Computed values

Within rev-vdW-DF2, TaSe2 (space group R-3m) is found to have a ΔEf of -0.79 eV/atom.

Within r2SCAN meta-GGA, Cu5Si3 (space group P63/mcm) is found to have a √⟨v_F²⟩ of 5.46 10⁵ m/s, an ωp,a of 4.30 eV, a b-axis plasma frequency of 4.30 eV and an intraband plasma frequency for c-axis polarisation of 4.97 eV.

BeAlBS4 (space group I-4) (temperature: 300, grain: 20) was studied in Boltzmann equation in PET-MAD, on a structure that the potential relaxed and DFT didn't, where its Tr(κL)/3 at 300 K (BTE, ML interatomic potential) equals 35.10 W/(m·K), its lattice contribution to the thermal conductivity at 300 K, maximum over all directions (Boltzmann transport, machine-learnt potential) equals 37.37 W/(m·K), its lattice thermal conductivity along the least conductive direction at 300 K (BTE, machine-learned potential) equals 30.56 W/(m·K), its lattice thermal conductivity anisotropy ratio κ_max/κ_min at 300 K (BTE, machine-learned potential) equals 1.22, its average lattice thermal conductivity without isotope scattering at 300 K from the Boltzmann transport equation with a machine-learned interatomic potential equals 35.88 W/(m·K) and its mean frequency-normalised phonon linewidth at 300 K from MLIP-based Boltzmann transport equals 0.45 %.

ThPbSb (space group P4/nmm) was studied in r2SCAN+rVV10, where its density equals 10.31 g/cm³, its ΔE vs. competing phases equals 59 meV atom⁻¹, its energy of cohesion equals 4.79 eV/atom and its electronic DOS g(EF) equals 0.63 per eV per atom.

Within r2SCAN+U, Cs3NiO3 (space group P21/c) is found to have a ΔEf of -1.26 eV/atom.

YSc5N6 (space group C2/m) was studied in r2SCAN meta-GGA, where its G equals 156 GPa and its tensile modulus equals 373 GPa.

Within HSE06 hybrid DFT, Li2InPO2N2 (space group Pmn21) is found to have a net magnetic moment μ of 0.00 Bohr magnetons per atom.

Within r2SCAN meta-GGA, the (001) surface of LiBaO (space group P4/nmm) is found to have a surface energy γ of 0.37 J/m^2.

Within r2SCAN meta-GGA, the (110) CaInSn2 surface (space group P4/mmm) is found to have a surface energy γ of 0.53 J/m^2.

Within r2SCAN meta-GGA, ZnBeTe2 (space group Pna21) is found to have a G of 32 GPa and a tensile modulus of 81 GPa.

Within r2SCAN+rVV10, CsI2Cl5 (space group P21) is found to have a G of 3.1 GPa and a tensile modulus of 8.4 GPa.

MoGeAs (space group C2/m) was studied in HSE06 hybrid DFT, where its cutoff MFP giving half of the total lattice thermal conductivity at 300 K by the BTE with the HSE06 hybrid functional equals 55.7 nm, its HSE06-BTE ratio of four-phonon to total scattering for heat-conducting modes at T = 300 K equals 3.1 % and its relative increase in HSE06 κph at T = 300 K with all elements monoisotopic equals 6.1 %.

Within r2SCAN meta-GGA, Ti4SiN3 (space group R-3m) is found to have a ΔEf of -1.62 eV/atom.

Within HSE06 hybrid DFT, KNaGa2Sb8 (space group Pmn21) is found to have a calculated direct band gap of 0.73 eV.

Within r2SCAN+rVV10, AlSbSiB3N3Te (space group P3) is found to have a K0 of 59 GPa.

Within GGA-PBEsol, Re2IrAl2 (space group I4/mmm) is found to have a K0 of 266 GPa.

WB6O12 (space group R-3) was studied in HSE06 hybrid DFT, where its calculated Eg equals 4.95 eV.

Within Boltzmann equation in r2SCAN+U, Mg15CoO16 (space group R-3m) (temperature: 300) (remark: without scattering by spins) is found to have an average κ_lat (r2SCAN+U, 300 K) of 26.8 W/(m·K).

Within r2SCAN meta-GGA, ordered Hg0.5Cd0.5Te (space group P213) (remark: without spin-orbit coupling) is found to have a calculated Eg of 0.00 eV.

The (20-25) surface of TiSnCl6 (space group R3) was studied in r2SCAN+rVV10, where its surface energy γ equals 0.23 J/m^2.

Within r2SCAN meta-GGA, the (102) BeAl2SiAs4 surface (space group I-42m) is found to have a surface energy γ of 0.91 J/m^2.

CsIn2SbAs (space group Pmmn) (spin-orbit: if heavy) was studied in the Boltzmann equation for a metal (on r2SCAN's electron-phonon coupling, with PBEsol's spin-orbit correction), where its r2SCAN electron-phonon resistivity at 300 K, SOC-corrected where applicable equals 48.35 μΩ cm, its electron-phonon resistivity at 300 K along the direction of highest conductivity equals 23.31 μΩ cm, its resistivity anisotropy ρ_max/ρ_min equals 168.65 and its electron λ_mfp (300 K, r2SCAN, any SOC correction applied) equals 8.7 nm.

Within r2SCAN meta-GGA, orthorhombic BaBr2 (space group Pnma) is found to have a ΔEf of -2.55 eV/atom. In experiments on it, the formation enthalpy is -755 kJ/mol (298 K).

Within r2SCAN+U, CaNi2O3(O2) (space group Pmmn) is found to have a density of 3.84 g/cm³ and a ΔE vs. competing phases of 124 meV atom⁻¹.

Within r2SCAN meta-GGA, FePtSb6 (space group Pn-3) is found to have an average volume per atom of 24.6 Å³ per atom.

Mo2P4O15 (space group P21) was studied in r2SCAN+U, where its density equals 3.19 g/cm³ and its ΔE vs. competing phases equals -14 meV atom⁻¹.

Within r2SCAN+rVV10, ordered SnTe0.5Se0.5 (space group P21/c) is found to have a net magnetic moment μ of 0.00 Bohr magnetons per atom.

CuInCr4S8 (space group F-43m) (temperature: 300) was studied in r2SCAN meta-GGA, where its 4-phonon to total scattering rate ratio for heat-carrying modes (phonon BTE, r2SCAN, 300 K) equals 6.1 % and its mean free path above which phonons carry half of the heat at 300 K (Boltzmann transport, r²SCAN) equals 127.3 nm.

Within r2SCAN meta-GGA, ordered Ga0.8Al0.2As (space group I-4) is found to have an average volume per atom of 22.8 Å³ per atom.

AlAsO4 (space group P2/c) was studied in r2SCAN meta-GGA, where its average volume per atom equals 8.8 Å³ per atom. In the lab, AlAsO4 (P3121) shows a volume of 13.68 Å³/atom (diffraction).

Cu2ZnHfTe4 (space group P-42m) was studied in HSE06 hybrid DFT, where its calculated Eg equals 2.25 eV.

Ag2ZnGeS4 (space group P-42m) was studied in HSE06 hybrid DFT, where its calculated direct band gap equals 1.73 eV. Experimentally, Ag2ZnGeS4 (tetragonal, I-42m) has a band gap of 2.5 eV.